{"compound": "barium indium oxide (Ba2In2O5)", "space_group": "Ima2", "system": "-2.25% axial strain in the [100] direction", "observed": "unstrained Ba2In2O5 (Ima2): volume = 16.97 Å³/atom (diffraction)", "method": "DFT (PBEsol)", "cell volume per atom [Å3/atom]": 16.8}
{"compound": "tantalum vanadium silicide TaVSi4", "space_group": "P2", "system": "biaxially strained by +2% in the (100) plane", "method": "DFT-LDA", "cell volume per atom [Å3/atom]": 13.6}
{"compound": "rhombohedral potassium hexafluoroarsenate(V)", "space_group": "R-3", "system": "+3% axial strain in the [11-20] direction", "observed": "unstrained KAsF6 (R-3): volume = 14.17 Å³/atom (291 K, diffraction)", "method": "PET-MAD-S 1.6 (machine-learned potential)", "cell volume per atom [Å3/atom]": 14.0}
{"compound": "α-cristobalite SiO2", "space_group": "P41212", "system": "at 12 GPa", "observed": "SiO2 (P41212) at ambient pressure: volume = 14.11 Å³/atom (10 K, diffraction)", "method": "non-SCC DFTB (tight binding)", "remark": "doubtful: it relaxed to a cell whose proportions differ from the given one's by over 8%", "cell volume per atom [Å3/atom]": 9.5}
{"compound": "Mn-Fe-Co-Al compound MnFeCoAl", "space_group": "F-43m", "method": "MACE-MPA-0 (machine-learned potential)", "cell volume per atom [Å3/atom]": 11.7}
{"compound": "lithium tantalum niobium oxide Li2TaNbO6", "space_group": "R-3", "system": "at 6 GPa", "method": "DFT (PBEsol)", "cell volume per atom [Å3/atom]": 10.2}
{"compound": "SrNdZnTaO6", "space_group": "F-43m", "method": "SevenNet-l3i5 (machine-learned potential)", "remark": "not the ground state", "cell volume per atom [Å3/atom]": 13.1}
{"compound": "Sb4SeTe5", "space_group": "C2/m", "method": "PW91", "cell volume per atom [Å3/atom]": 33.4}
{"compound": "silver copper aluminum oxide AgCu2Al3O6", "space_group": "C2/m", "system": "biaxially strained by -1.5% in the (001) plane", "method": "PET-OMAD-S (machine-learned potential)", "cell volume per atom [Å3/atom]": 10.1}
{"compound": "lead titanium zirconium oxide PbTi2ZrO6", "space_group": "R32", "method": "CHGNet 0.3.0 (machine-learned potential)", "cell volume per atom [Å3/atom]": 12.2}
{"compound": "MnP-type nickel monogermanide", "observed": "volume = 13.40 Å³/atom (diffraction)", "method": "DFT-LDA", "cell volume per atom [Å3/atom]": 12.7}
{"compound": "CdZnSSe", "space_group": "Pmm2", "system": "-1% biaxial strain in the (010) plane", "method": "DFT (PBE)", "cell volume per atom [Å3/atom]": 24.4}